Simulation summary

Crystal	Space group	Case	Theory	Result	measured
ThZrTiO6	Cm, monoclinic	ε_[100] = +1.6%, uniaxial	r2SCAN	calculated minimum direct band gap 3.807 eV	-
KAs4N3O6	P6/mmm	-	HSE06+D3(BJ)	calculated minimum direct band gap 4.459 eV; median optical transition energy E_med 8.621 eV	-
4H-Si	-	-	SCAN	calculated minimum direct band gap 1.665 eV	Si (Fd-3m): smallest direct gap 3.29 eV (at 300 K, by electroreflectance, on a single crystal)
Na2PbSiSe4	I-42m, tetragonal	-	WC	calculated minimum direct band gap 1.432 eV	-